When a (10-10)-oriented trigonal AlGa2In3N6 surface (P31m, No. 157) (15.2 Å thin film) is calculated with HSE06@PBE, the calculated energy band gap is 1.62 eV.

We ran GGA-PBE on the (110) surface of zinc-blende CdSe (F-43m) (8.8 Å film) and found that its calculated energy band gap is 1.33 eV. Measurements on bulk CdSe (sphalerite, F-43m) find a band gap of 1.7 eV (300 K, direct).

We ran GGA-PBEsol on a (11-20)-oriented trigonal HgSeTeZn surface (P3m1, No. 156) (4.3 Å thin film) and found that its calculated energy band gap is 1.99 eV.

When a slab cut parallel to the (110) plane of MgO (t ≈ 8 Å, outermost Mg atoms replaced with Cd) is calculated with PBE+D3(BJ), the calculated energy band gap is 0.92 eV.

We ran GGA-PBEsol on the (010) surface of demicheleite-(I) (BiSI) (Pnma) (6.2 Å film) and found that its calculated energy band gap is 1.37 eV. As measured, bulk BiSI (Pnma) has a band gap of 1.59 eV.

When tetragonal SSeZn2 (P-4m2, No. 115) is calculated with HSE, the calculated energy band gap is 2.83 eV.

When orthorhombic O4TiZr (Pmmm, No. 47) is calculated with HSE03, the calculated energy band gap is 3.11 eV. Experiment gives O4TiZr (alloy, Pbcn) a band gap of 3.65 eV (diffuse reflectance at room temperature).

When a (010)-oriented monoclinic In2Ni3Sb2 surface (Cm, No. 8) (10.2 Å thin film) is calculated with r²SCAN, the calculated energy band gap is 0.00 eV.